DFT results

Formula & Space group & Theory & Remark & Result & expt. \\
\hline
CaNi$_2$(VO)$_2$(PO$_4$)$_4$ & Pmc2$_1$, orthorhombic & HSE & - & theoretical band gap 2.3 eV & - \\
ordered Ba$_{0.5}$Sr$_{0.5}$Sn$_2$ & P2/m, monoclinic & r²SCAN & - & shortest Sn–Sn distance 2.91 Å; Sr–Sn nearest-neighbor distance 3.39 Å; Ba–Sn nearest-neighbor distance 3.45 Å & - \\
Ho$_5$In$_3$ & I4/mcm, tetragonal & r²SCAN & - & ρλ figure of merit along the worst transport axis 43.8 ×10⁻¹⁶ Ω m² & - \\
Sr$_2$Au$_2$Al$_3$ & C2/m, monoclinic & r²SCAN & - & compression modulus 63 GPa & - \\
MgPd$_2$Zn$_2$ & C2/m, monoclinic & r²SCAN & - & compression modulus 113 GPa & - \\
LaScPd$_6$ & P4/mmm, tetragonal & r²SCAN & - & ε′(633 nm) 20; imaginary part of the dielectric function at 633 nm 20 & - \\
Cs2IrO2F4 & C2/m & HSE & - & largest magnitude of the magnetisation integrated over one Ir-centred atomic sphere 0.31 Bohr magnetons; largest magnitude of the magnetisation integrated over one O-centred atomic sphere 0.22 Bohr magnetons & - \\
YGaNpO$_6$ & P-31c, trigonal & r²SCAN & - & cell volume per atom 13 A^3/atom & - \\
SrAl$_2$Si$_2$ & P6$_3$/mmc, hexagonal & r²SCAN & - & L* value 72; color coordinate a* 0.00; CIELAB b* (+ yellow, − blue) -6; CIE 1976 a,b chroma 6 & - \\
ZnMoF$_5$ & C2/c, monoclinic & r2SCAN+U & - & theoretical direct band gap deformation potential ∂E$_g$,dir/∂ln V -1.56 eV; log-log slope of magnetic moment versus volume 0.04; bulk modulus B 60.2 GPa & - \\
Cd$_2$SnSiAs$_4$ & I-42m, tetragonal & r2SCAN+rVV10 & - & average Bader volume of Cd 22.6 Å^3; average Bader volume of Sn 25.4 Å^3; average Bader volume of Si 14.2 Å^3; average Bader volume of As 30.3 Å^3 & - \\
Ni$_3$Pt$_4$Sb & I4/mmm, tetragonal & r²SCAN & - & ε$_2$^inter(0.5 eV) 84; ε$_2$^inter(0.75 eV) 56; ε$_2$^inter(1 eV) 45; ε$_2$^inter(1.25 eV) 35; ε$_2$^inter(1.5 eV) 33; ε$_2$^inter(2 eV) 26 & - \\
zirconium dodecaboride & Fm-3m, cubic & r²SCAN & - & elastic shear modulus 216 GPa; Young's modulus 499 GPa; Poisson's ratio ν 0.15; ρ$_{calc}$ 3.63 g/cm³; bulk modulus B 239 GPa; universal anisotropic index 0.35 & density 3.63 g/cm³ (cubic), bulk modulus 234 GPa (from elastic constants measured at low temperature) \\
Ba$_2$MgIn$_2$Sb$_4$ & C2/m, monoclinic & r2SCAN+rVV10 & - & spectral reflectance R(λ) at 450 nm 45 %; spectral reflectance R(λ) at 550 nm 44 %; spectral reflectance R(λ) at 633 nm 38 %; spectral reflectance R(λ) at 650 nm 37 % & - \\
filled β-Mn-type Mo$_3$Ni$_2$N & - & r²SCAN & - & cell volume per atom 12 A^3/atom & volume 12.17 Å³/atom (diffraction) \\
Y$_4$Se$_3$S$_2$ & C2/m, monoclinic & r2SCAN+rVV10 & - & spectral width of the hyperbolic regime 0.00 eV; average interband ε₂ between 800 and 2500 nm 7.4 & - \\
C$_6$H$_6$ClNO$_2$ & P2$_1$/m, monoclinic & r2SCAN+rVV10 & - & theoretical minimum direct band gap 2.78 eV & - \\
V$_4$Ru$_5$Cu & P4/mmm, tetragonal & r²SCAN & - & small-sphere absorption in water over the 400–700 nm range 6.5 μm²/μm³; small-sphere absorption in water over the 700–1350 nm range 2.5 μm²/μm³ & - \\
Ti$_5$P$_3$O & P6$_3$/mcm, hexagonal & r²SCAN & - & spectral reflectance R(λ) at 450 nm 44 %; spectral reflectance R(λ) at 550 nm 55 %; spectral reflectance R(λ) at 633 nm 62 %; spectral reflectance R(λ) at 650 nm 63 % & - \\
SnW$_3$(PO$_4$)$_6$ & P1, triclinic & HSE & - & largest magnitude of the magnetisation integrated over one W-centred atomic sphere 0.91 Bohr magnetons & - \\
C$_{18}$H$_{22}$N$_4$O$_8$ & P-1, triclinic & r2SCAN+rVV10 & - & elastic tensor component C$_{24}$ -2.8 GPa; elastic tensor component C$_{25}$ 0.2 GPa; elastic tensor component C$_{26}$ 1.5 GPa; elastic tensor component C$_{34}$ -19.1 GPa; elastic tensor component C$_{35}$ 3.3 GPa; elastic tensor component C$_{36}$ 2.3 GPa & - \\
C$_{10}$H$_{11}$ClN$_2$O$_2$S & P-1, triclinic & r2SCAN+rVV10 & - & pressure derivative of the band gap -75.1 meV/GPa; theoretical band gap volume deformation potential 0.86 eV; theoretical direct band gap deformation potential ∂E$_g$,dir/∂ln V 0.76 eV; bulk modulus B 11.4 GPa & - \\
ScAg8 & I4/mmm & r²SCAN & - & ε$_2$^inter(3 eV) 7.3; ε$_2$^inter(5 eV) 6.6 & - \\
ZnSbBO$_5$ & C2/c, monoclinic & r²SCAN & - & cell volume per atom 10 A^3/atom & - \\
HfZrPt$_2$Cu$_2$In$_2$ & P-4m2, tetragonal & r²SCAN & - & Fermi-level DOS projected onto Hf 5d orbitals (per eV per Hf atom) 0.65; Fermi-level DOS projected onto Zr 4d orbitals (per eV per Zr atom) 0.73; Fermi-level DOS projected onto Pt 5d orbitals (per eV per Pt atom) 0.18; Fermi-level DOS projected onto Cu 3d orbitals (per eV per Cu atom) 0.13; Fermi-level DOS projected onto In 5s orbitals (per eV per In atom) 0.012; Fermi-level DOS projected onto In 5p orbitals (per eV per In atom) 0.22 & - \\
Ca$_2$Ag & I4/mcm, tetragonal & r²SCAN & - & cell volume per atom 31 A^3/atom & - \\
NiIr3 & P4/mmm & r²SCAN & metallic, and in good metals electrons carry most of the heat & K/G 1.67; speed of sound (longitudinal) 5.42 km/s; transverse sound velocity 3.13 km/s; average speed of sound 3.47 km/s; Debye temp. 436 K; glass limit of κ$_{lat}$ 1.2 W/m·K & - \\
CaIrAl2 & Cmcm & r²SCAN & metallic, and in good metals electrons carry most of the heat & K/G 1.46; speed of sound (longitudinal) 4.52 km/s; transverse sound velocity 2.71 km/s; average speed of sound 2.99 km/s; Debye temp. 328 K; glass limit of κ$_{lat}$ 0.75 W/m·K & - \\
Br$_3$FeK & Pnma & HSE & - & largest magnitude of the magnetisation integrated over one Fe-centred atomic sphere 3.61 Bohr magnetons & ordered moment 3.7 μB (for Fe, neutron diffraction) \\
Cu3OF5 & P1 & r²SCAN & - & electronic DOS at the Fermi energy 0.096 per eV per atom & - \\
Cr$_2$MnO$_8$Sr & P$\bar{3}$m1 & r2SCAN+U & - & valence-band hole effective mass within the ab plane 4.8 mₑ; hole effective mass along the c axis 31 mₑ & - \\
Rh$_4$IrPt$_4$ & I4/mmm, tetragonal & r²SCAN & - & mean Bader charge on rhodium atoms 0.16 e; mean Bader charge on iridium atoms 0.06 e; mean Bader charge on platinum atoms -0.17 e & - \\